Crystal & Space group & Functional & V/N [Å³/atom] & experimental value \\
\hline
CuBr$_2$ & C2/m, #12 & PBE+D3(BJ) & 25 & volume 25.58 Å³/atom (293 K, diffraction) \\
D022-TiGa$_3$ & I4/mmm, #139 & MACE-MPA-0 (machine-learned potential) & 16 & volume 15.75 Å³/atom (diffraction) \\
K2AgSbCl6 & Fm-3m & PBEsol+D3 & 28 & - \\
TaMoGe2Si2 & I41md & MACE-MPA-0 (machine-learned potential) & 15 & - \\
C & Fd-3m & rVV10 & 6 & volume 5.67 Å³/atom (303 K, diffraction) \\
antifluorite Li2S & Fm-3m & MACE-MPA-0 (machine-learned potential) & 16 & volume 15.62 Å³/atom (diffraction) \\
Hf$_3$Ge$_2$ & P4/mbm, #127 & PBEsol & 18 & - \\
ordered InSe$_{0.75}$S$_{0.25}$ & C2/m, #12 & PBE+D3(BJ) & 29 & - \\
orthorhombic tridymite (SiO2) & C2221 & non-SCC DFTB (tight binding) & 14 & volume 15.08 Å³/atom (diffraction) \\
LaYAl$_2$O$_6$ & R32, #155 & PBE & 11 & - \\
ordered InSe$_{0.5}$S$_{0.5}$ & P4/mmm, #123 & PBEsol & 23 & - \\
TiSn$_3$S$_4$Te$_4$ & R3m, #160 & PBEsol & 27 & - \\
Cu$_3$MgCd$_2$P$_4$ & P-42m, #111 & SevenNet-0 (machine-learned potential) & 19 & - \\
CuSnO$_2$ & P4mm, #99 & rev-vdW-DF2 & 16 & - \\
MoB & I4$_1$/amd, #141 & PET-MAD-S 1.6 (machine-learned potential) & 10 & volume 10.23 Å³/atom (diffraction) \\
PdNiGe$_2$ & Pmc2$_1$, #26 & PBEsol & 14 & - \\
CsLiH$_2$O$_2$ & Pm, #6 & PBEsol & 15 & - \\
GaAl$_5$As$_6$ & Cm, #8 & PBE & 24 & - \\
ordered InSb$_{0.5}$As$_{0.5}$ & P-4m2, #115 & PBE & 33 & - \\
Ba$_2$ZrTiO$_6$ & Fm-3m, #225 & PBEsol & 14 & - \\
GaAlNP & R3m, #160 & MACE-MPA-0 (machine-learned potential) & 16 & - \\
Hf$_5$ZrN$_6$O$_3$ & Cm, #8 & PBEsol & 12 & - \\
SnGe & R-3m & LDA & 27 & - \\
C16 Al$_2$Cu & - & PET-OMat-S (machine-learned potential) & 15 & volume 14.96 Å³/atom (diffraction) \\
ordered Ta$_{0.5}$Nb$_{0.5}$C & P4/mmm, #123 & PBEsol & 11 & - \\
Nb2GeSe & Imm2 & PBE & 18 & - \\
GeC & P6$_3$/mmc, #194 & rev-vdW-DF2 & 16 & - \\
rocksalt MgO & - & PBEsol+D3 & 9 & volume 9.35 Å³/atom (300 K, diffraction) \\
ordered Si$_{0.5}$Ge$_{0.5}$ & Cm, #8 & PET-MAD-S 1.6 (machine-learned potential) & 21 & - \\
ordered HgSe$_{0.5}$Te$_{0.5}$ & P3m1, #156 & PBE & 34 & - \\
YGaAlN3 & P21 & PBE & 13 & - \\
Li4Ga4SiGe3 & P-43m & PBEsol & 17 & - \\